First-principles data

Formula & Symmetry & Case & Theory & Remark & Work function [eV] & expt. \\
\hline
La3Au2As4 & - & (010)-cut slab, around 8 Å in thickness, indices relative to the ordered structure's axes & HSE & doubtful: this k-mesh is coarse for a metal & 3.99 & - \\
PtTe2 & P63mc & atomically thin sheet, 3 monolayers & HISS+SOC & doubtful & 4.31 & PtTe2 (1T, P-3m1): work function = 4.65 eV (single crystal, (001) face, ultraviolet photoelectron spectroscopy) \\
PdZrWSe6 & - & sheet & N12-SX & doubtful & 5.55 & - \\
Ta2Co3Sn & - & (10-10)-cut slab, around 13 Å in thickness, indices relative to the ordered structure's axes & GGA-PBEsol & - & 4.51 & - \\
Ag2Zn3Ga2 & C2/m & (100)-oriented surface, 13.0 Å thick layer & DFT-LDA & - & 4.59 & - \\
Mo4ReS8Se2 & Cm & atomically thin sheet, 1L & HSE03 & - & 4.09 & - \\
CrPO5 & - & S at the P position in a sheet, 1/4 substitution & r²SCAN & - & 5.99 & - \\
TaW2SnS8 & - & neutral S vacancy (next to 2 Sn and 1 W) in a sheet, 36-atom cell & optPBE-vdW & doubtful & 5.63 & - \\
HgTl & Pm-3m & (110)-oriented surface, 5.3 Å thick layer & vdW-DF & - & 3.17 & - \\
MgTiZn & P4/nmm & (100)-oriented surface, 7.9 Å thick layer & HSE & - & 3.37 & - \\
TaNb2W3 & P4/mmm & (110)-oriented surface, 9.1 Å thick layer & r²SCAN & - & 4.72 & - \\
BaPtAuBi2 & - & (100)-cut slab, ~10 Å thick, indexed on the ordered crystal's axes, outermost Bi replaced by Sb & GGA-PBEsol & - & 3.75 & - \\